First-principles data

Task: estimate the PET-MAD-S 1.6+D3(BJ) (machine-learned potential) result for tetragonal Hg₄SSe₂Te (I4̄2m, #121).
Answer: shear modulus (VRH average) 12.09 GPa, E_VRH 33.51 GPa, elastic constant C11 56.72 GPa, elastic constant C12 44.40 GPa, elastic constant C13 44.82 GPa and elastic constant C33 56.76 GPa

Q: What does DFT-PBEsol give for orthorhombic LuAgOS (Cmme, #67)?
A: The shear modulus (VRH average) is 32.76 GPa, the E_VRH is 87.97 GPa, the isotropic Poisson ratio (VRH) is 0.343, the longitudinal acoustic velocity (polycrystalline average) is 4.064 km s⁻¹ and the transverse sound velocity v_t of the polycrystalline aggregate is 1.988 km s⁻¹.

Q: What does GFN1-xTB (tight binding) give for tetragonal In₃Ga₂Al₂P₇ (I4̄m2, #119)?
A: The shear modulus (VRH average) is 31.74 GPa, the E_VRH is 82.92 GPa, the elastic constant C11 is 119.6 GPa, the elastic constant C12 is 37.21 GPa, the elastic constant C13 is 57.68 GPa and the elastic constant C33 is 98.36 GPa.

Task: estimate the DFT-r2SCAN result for HgCd3Te4 (I-42m).
Answer: shear modulus (VRH average) 14.02 GPa, E_VRH 37.69 GPa, elastic constant C11 51.47 GPa, elastic constant C12 34.86 GPa and elastic constant C13 34.88 GPa

Q: What does DFT-PBEsol give for monoclinic KRb₃Tl₂I₆ (C2, #5)?
A: The shear modulus (VRH average) is 5.79 GPa, the E_VRH is 15.15 GPa, the Γ-point frequency of the computational cell's topmost phonon branch is 105.7 cm^-1, the E_mix (ref. K₂TlI₃ and Rb₂TlI₃, both Immm) is 0.684 meV atom⁻¹, the isotropic Poisson ratio (VRH) is 0.309 and the longitudinal acoustic velocity (polycrystalline average) is 2.153 km s⁻¹.

Task: estimate the PET-OMAD-S (machine-learned potential) result for cubic Cs₂KAlCl₆ (Fm3̄m, #225).
Answer: shear modulus (VRH average) 9.53 GPa, E_VRH 24.64 GPa, elastic constant C11 42.87 GPa, elastic constant C12 8.20 GPa, elastic constant C44 6.24 GPa and isotropic Poisson ratio (VRH) 0.292

Q: What does EAM (force field) give for cubic Mo₃Cu (Pm3̄n, #223)?
A: The shear modulus (VRH average) is 95.81 GPa, the E_VRH is 247.5 GPa, the elastic constant C11 is 381.4 GPa, the elastic constant C12 is 106.3 GPa, the elastic constant C44 is 74.96 GPa and the isotropic Poisson ratio (VRH) is 0.292.

Task: estimate the PET-OMat-S (machine-learned potential) result for InGa3P2Sb2 (C2).
Answer: shear modulus (VRH average) 33.17 GPa, E_VRH 82.57 GPa, Γ-point frequency of the computational cell's topmost phonon branch 329.2 cm^-1, E_mix (ref. In₂PSb and Ga₂PSb, both I4̄2d) 8.741 meV atom⁻¹, isotropic Poisson ratio (VRH) 0.245 and Vickers hardness H_V from an empirical formula 5.009 GPa

Task: estimate the PET-OMAD-S (machine-learned potential) result for monoclinic MgPb₄Te₂S₂Se (C2/m, #12).
Answer: shear modulus (VRH average) 23.47 GPa, E_VRH 60.48 GPa, Γ-point frequency of the computational cell's topmost phonon branch 221.9 cm^-1, isotropic Poisson ratio (VRH) 0.289, longitudinal acoustic velocity (polycrystalline average) 3.235 km s⁻¹ and transverse sound velocity v_t of the polycrystalline aggregate 1.764 km s⁻¹

Task: estimate the PET-MAD-S 1.6 (machine-learned potential) result for hexagonal TaSnSe₂ (P6̄m2, #187).
Answer: shear modulus (VRH average) 22.67 GPa, E_VRH 59.98 GPa, elastic constant C11 110.2 GPa, elastic constant C12 29.25 GPa, elastic constant C13 19.88 GPa and elastic constant C33 152.1 GPa

Task: estimate the PET-OMat-S (machine-learned potential) result for monoclinic ordered C₂Si₀.₅Ge₂.₅ (Cm, #8).
Answer: shear modulus (VRH average) 65.20 GPa, E_VRH 166.4 GPa, isotropic Poisson ratio (VRH) 0.276, Vickers hardness H_V from an empirical formula 9.845 GPa, longitudinal acoustic velocity (polycrystalline average) 6.323 km s⁻¹ and transverse sound velocity v_t of the polycrystalline aggregate 3.517 km s⁻¹

Q: What does PET-OMat-S (machine-learned potential) give for tetragonal Mg₂TaIn (P4/mmm, #123)?
A: The shear modulus (VRH average) is 57.45 GPa, the E_VRH is 137.7 GPa, the elastic constant C11 is 136.0 GPa, the elastic constant C12 is 60.07 GPa, the elastic constant C13 is 39.98 GPa and the elastic constant C33 is 133.9 GPa.

Task: estimate the PET-MAD-S 1.6 (machine-learned potential) result for monoclinic SrCa₂PbTe₄ (P2/m, #10).
Answer: shear modulus (VRH average) 23.55 GPa, E_VRH 58.93 GPa, isotropic Poisson ratio (VRH) 0.251, longitudinal acoustic velocity (polycrystalline average) 3.637 km s⁻¹, transverse sound velocity v_t of the polycrystalline aggregate 2.096 km s⁻¹ and elastic-constant Debye temperature T_D 213.3 K

Task: estimate the DFT-PBEsol result for rhombohedral Te (R3̄, #148).
Answer: shear modulus (VRH average) 17.13 GPa, E_VRH 42.25 GPa, total energy with respect to the P3121 structure 32.13 meV atom⁻¹, isotropic Poisson ratio (VRH) 0.233, longitudinal acoustic velocity (polycrystalline average) 2.765 km s⁻¹ and transverse sound velocity v_t of the polycrystalline aggregate 1.631 km s⁻¹
In experiments on Te (P3121), the shear modulus is 16.7 GPa (polycrystal, 298 K). In experiments on Te (P3221), the transverse speed of sound is 1.41 km/s (polycrystal, 98% dense, ultrasonic pulse-echo). In experiments on Te (hexagonal, P3121), the Young's modulus is 40 GPa, the Poisson's ratio is 0.33 and the longitudinal speed of sound is 2610 m/s (293 K).

Task: estimate the MACE-MPA-0 (machine-learned potential) result for Sr2RuCdO6 (C2/m).
Answer: shear modulus (VRH average) 32.45 GPa, E_VRH 88.87 GPa, isotropic Poisson ratio (VRH) 0.369, longitudinal acoustic velocity (polycrystalline average) 5.222 km s⁻¹, transverse sound velocity v_t of the polycrystalline aggregate 2.378 km s⁻¹ and elastic-constant Debye temperature T_D 330.9 K

Q: What does DFT-r2SCAN give for scheelite-type YVO₄?
A: The shear modulus (VRH average) is 64.65 GPa, the E_VRH is 170.3 GPa, the elastic constant C11 is 257.1 GPa, the elastic constant C12 is 127.7 GPa, the elastic constant C13 is 103.1 GPa and the elastic constant C33 is 223.7 GPa.
Measurements on YVO4 (I41/amd) find a Young's modulus of 133 GPa.

Q: What does PET-OMAD-S (machine-learned potential) give for tetragonal K₂MgPbTe₄ (I4̄2m, #121)?
A: The shear modulus (VRH average) is 8.51 GPa, the E_VRH is 21.89 GPa, the elastic constant C11 is 27.93 GPa, the elastic constant C12 is 12.00 GPa, the elastic constant C13 is 8.57 GPa and the elastic constant C33 is 39.91 GPa.

Q: What does MACE-MPA-0 (machine-learned potential) give for TaNb2V3Mn6 (Cmmm)?
A: The shear modulus (VRH average) is 79.47 GPa, the E_VRH is 214.6 GPa, the Γ-point frequency of the computational cell's topmost phonon branch is 289.3 cm^-1, the E_mix (ref. NbVMn₂ and TaVMn₂, both P4/mmm) is -1.157 meV atom⁻¹, the isotropic Poisson ratio (VRH) is 0.350 and the longitudinal acoustic velocity (polycrystalline average) is 6.221 km s⁻¹.

Q: What does MACE-MPA-0 (machine-learned potential) give for MgCd2Zn3Te6 (P3m1)?
A: The shear modulus (VRH average) is 15.18 GPa, the E_VRH is 40.29 GPa, the elastic constant C11 is 62.55 GPa, the elastic constant C12 is 28.33 GPa, the elastic constant C13 is 23.70 GPa and the elastic constant C33 is 72.48 GPa.

Q: What does MACE-MPA-0 (machine-learned potential) give for Cd4HgZnSe6 (P3m1)?
A: The shear modulus (VRH average) is 13.91 GPa, the E_VRH is 37.51 GPa, the elastic constant C11 is 59.43 GPa, the elastic constant C12 is 34.23 GPa, the elastic constant C13 is 27.03 GPa and the elastic constant C33 is 76.05 GPa.

Task: estimate the DFT-PBEsol result for monoclinic Ba₄Hg₂BiAsSb₂ (Pm, #6).
Answer: shear modulus (VRH average) 12.59 GPa, E_VRH 33.47 GPa, Γ-point frequency of the computational cell's topmost phonon branch 155.9 cm^-1, isotropic Poisson ratio (VRH) 0.329, longitudinal acoustic velocity (polycrystalline average) 2.659 km s⁻¹ and transverse sound velocity v_t of the polycrystalline aggregate 1.343 km s⁻¹

Task: estimate the MACE-MPA-0 (machine-learned potential) result for tetragonal BaBe₂P₂ (I4/mmm, #139).
Answer: shear modulus (VRH average) 37.28 GPa, E_VRH 94.64 GPa, elastic constant C11 152.1 GPa, elastic constant C12 17.20 GPa, elastic constant C13 42.28 GPa and elastic constant C33 109.3 GPa

Q: What does DFT-PBEsol give for monoclinic RaS₂ (C2/c, #15)?
A: The shear modulus (VRH average) is 10.84 GPa, the E_VRH is 29.56 GPa, the isotropic Poisson ratio (VRH) is 0.364, the longitudinal acoustic velocity (polycrystalline average) is 3.100 km s⁻¹ and the transverse sound velocity v_t of the polycrystalline aggregate is 1.434 km s⁻¹.

Task: estimate the DFT-PBEsol result for rhombohedral K₂H₆SiO₆ (R3̄, #148).
Answer: shear modulus (VRH average) 15.83 GPa, E_VRH 42.13 GPa, elastic constant C11 63.40 GPa, elastic constant C12 20.80 GPa and elastic constant C13 38.08 GPa

Task: estimate the MACE-MPA-0 (machine-learned potential) result for tetragonal HfTiMnRh (P4mm, #99).
Answer: shear modulus (VRH average) 74.15 GPa, E_VRH 194.1 GPa, elastic constant C11 290.0 GPa, elastic constant C12 96.24 GPa, elastic constant C13 116.3 GPa and elastic constant C33 285.1 GPa

Q: What does PET-MAD-S 1.6 (machine-learned potential) give for monoclinic Na₂BeGeSe₂S₂ (C2, #5)?
A: The shear modulus (VRH average) is 16.69 GPa, the E_VRH is 43.51 GPa, the Γ-point frequency of the computational cell's topmost phonon branch is 562.6 cm^-1, the E_mix (ref. Na₂BeGeSe₄ and Na₂BeGeS₄, both I4̄) is 3.375 meV atom⁻¹, the isotropic Poisson ratio (VRH) is 0.303 and the longitudinal acoustic velocity (polycrystalline average) is 4.268 km s⁻¹.

Q: What does PET-OMAD-S (machine-learned potential) give for hexagonal ordered Zr₀.₅Hf₀.₅N (P6̄m2, #187)?
A: The shear modulus (VRH average) is 149.2 GPa, the E_VRH is 369.6 GPa, the elastic constant C11 is 445.1 GPa, the elastic constant C12 is 149.4 GPa, the elastic constant C13 is 119.1 GPa and the elastic constant C33 is 457.5 GPa.

Q: What does DFT-PBEsol give for tetragonal K₅AuO₂S (P4/mmm, #123)?
A: The shear modulus (VRH average) is 12.55 GPa, the E_VRH is 32.69 GPa, the elastic constant C11 is 51.35 GPa, the elastic constant C12 is 7.57 GPa and the elastic constant C13 is 14.80 GPa.

Q: What does MACE-MPA-0+D3(BJ) (machine-learned potential) give for rhombohedral BaCa₂SeO₆ (R3̄, #148)?
A: The shear modulus (VRH average) is 41.76 GPa, the E_VRH is 109.2 GPa, the elastic constant C11 is 175.8 GPa, the elastic constant C12 is 72.70 GPa, the elastic constant C13 is 49.51 GPa and the elastic constant C33 is 159.2 GPa.

Q: What does PET-OMAD-S (machine-learned potential) give for orthorhombic MoNbPd₄ (Pmmm, #47)?
A: The shear modulus (VRH average) is 95.93 GPa, the E_VRH is 252.0 GPa, the isotropic Poisson ratio (VRH) is 0.314, the longitudinal acoustic velocity (polycrystalline average) is 5.561 km s⁻¹, the transverse sound velocity v_t of the polycrystalline aggregate is 2.898 km s⁻¹ and the elastic-constant Debye temperature T_D is 392.4 K.

Task: estimate the SevenNet-0 (machine-learned potential) result for SrHOI (P63mc).
Answer: shear modulus (VRH average) 13.11 GPa, E_VRH 34.51 GPa, elastic constant C11 56.68 GPa, elastic constant C12 24.57 GPa, elastic constant C13 15.88 GPa and elastic constant C33 56.42 GPa

Task: estimate the SevenNet-0 (machine-learned potential) result for trigonal Co₂Zn₂Ge (P3̄m1, #164).
Answer: shear modulus (VRH average) 38.28 GPa, E_VRH 102.9 GPa, elastic constant C11 171.9 GPa, elastic constant C12 101.1 GPa, elastic constant C13 66.90 GPa and elastic constant C33 175.9 GPa